Calculated properties

trigonal Ga3Al3P4N2 (P3m1) | PET-OMAD-S (machine-learned potential) | energy of formation: -0.45 eV per atom
orthorhombic UWB4 (Cmmm) | GGA-PBEsol | volume: 10.2 Å³ per atom
SrTlO6I (P312), -2% uniaxial strain along [1-100] | SOGGA11 | calculated band gap: 2.42 eV
tetragonal AgAlSnSe4 (I-4) | SCAN+rVV10 (remark: doubtful) | hole mass (harmonic mean over directions): 0.380 m_e
cubic elemental tantalum (Pm-3n) | AM05 | density of states within about 0.2 eV of the Fermi level: 0.959 states/eV per atom
monoclinic NiTi2Ge2 (C2/m) | AM05 (remark: doubtful: it includes the strain energy of another functional's geometry) | energy of formation: -0.66 eV per atom
orthorhombic Co2Pd3Pt3 (Fmmm) | MACE-MPA-0 (machine-learned potential) (remark: not the ground state) | volume: 14.6 Å³ per atom
monoclinic Ge6S3Se2Te (Cm), (001)-plane biaxial strain: -1.2% | HSE | calculated band gap: 0.33 eV
monoclinic Pb2CN2Cl2 (C2/m) | MACE-MPA-0 (machine-learned potential) (remark: doubtful: it relaxed to a cell whose proportions differ from the given one's by over 8%) | bulk modulus: 25 GPa
tetragonal Zr8C4O (P-4m2), (001)-plane biaxial strain: +1% | r²SCAN | volume: 16.1 Å³ per atom
perovskite SrBiO3, (010)-plane biaxial strain: -1.5% | GGA-PBEsol | volume: 15.1 Å³ per atom [lab value: unstrained SrBiO3 (P21/c): volume = 15.38 Å³/atom (diffraction)]
monoclinic C14H24Si2 (C2/m), pressurized to 2 GPa | HSE06+BSE | binding energy of the lowest direct exciton: 2.078 eV | energy of the lowest bright exciton: 4.761 eV | refractive index at 589 nm with excitons: 1.825
LaIrAs (I41md) | GGA-PBEsol | calculated band gap: 0.00 eV [lab value: band gap = 0 eV (a metal, no gap)]
AgAl3P2Se2 (P-4m2), on the lattice of AgAl3As2Se2 | GGA-PBEsol | calculated smallest direct gap: 1.223 eV
orthorhombic MnCoSi (Pnma), +2% uniaxial strain along [010] | GGA-PBEsol | net moment: 1.10 μB per atom
orthorhombic CaCu2TiS4 (I222), pressurized to 3 GPa | r²SCAN | volume: 18.6 Å³ per atom
orthorhombic Ti6Co5Ir (Immm), under uniaxial strain of +1% in the [010] direction | GGA-PBEsol | lattice constant a: 4.191 Å | lattice constant b: 5.994 Å | lattice constant c: 12.55 Å | density: 8.150 g/cm³ | mean distance to the nearest neighbour: 2.550 Å | shortest distance from Ir to its first shell of neighbours: 2.604 Å
Mg6S5Te (R3) | HSE | calculated smallest direct gap: 3.681 eV
Nb2WReSe8 (Pmm2) | GGA-PBEsol (remark: doubtful: it includes the strain energy of another functional's geometry) | energy of formation: -0.60 eV per atom
tetragonal TiCu2Ga5 (I4/mmm) | GGA-PBEsol | volume: 14.2 Å³ per atom
TaNbW6 (Amm2) | r²SCAN | energy of formation: -0.08 eV per atom
CsCu2P (I41/amd) | WC | calculated band gap: 0.83 eV
hexagonal tungsten(IV) selenide (P-6m2), pressurized to 2 GPa | LDA | hole mass (harmonic mean over directions): 0.801 m_e [lab value: WSe2 (1H monolayer, P63/mmc): hole mass = 0.4 m_e (monolayer, doped, scanning SET compressibility)]
trigonal CsMnCoCl6 (P312) | MACE-MPA-0 (machine-learned potential) | bulk modulus: 16 GPa
cubic PuPt2 (Fd-3m) | GGA-PBEsol | volume: 18.2 Å³ per atom [lab value: volume = 18.53 Å³/atom (diffraction)]
tetragonal lanthanum manganese oxide (P4/mbm) | GGA-PBEsol | volume: 11.4 Å³ per atom [lab value: LaMnO3 (Pnma): volume = 12.14 Å³/atom (diffraction)]
BaMgNH (P63mc) | HSE06+BSE | binding energy of the lowest direct exciton: 0.463 eV | energy of the lowest bright exciton: 2.603 eV | onset of strong absorption (10 per μm): 2.506 eV
orthorhombic Ga4BPAs4 (Imm2), (100)-plane biaxial strain: +2% | PET-OMAD-S (machine-learned potential) | energy relative to the unstrained cell: 7.978 meV/atom | mean in-plane stress, positive in tension: 3.133 GPa
monoclinic KTaI6 (C2/m) | r2SCAN+D3(BJ) | volume: 42.2 Å³ per atom
CuPt-ordered Ga2PAs (R3m), pressurized to 2 GPa | PBEsol+SOC | mean electron mass: 0.11 electron masses
rhombohedral W2Mn3Co (R-3m), using the Nb2Mn3Co cell parameters | r²SCAN | mean distance to the nearest neighbour: 2.490 Å | mean distance from the W site to its 16 nearest neighbours: 2.828 Å
orthorhombic TlOBr (Pmmn) | HSE06+D3(BJ) | calculated band gap: 1.71 eV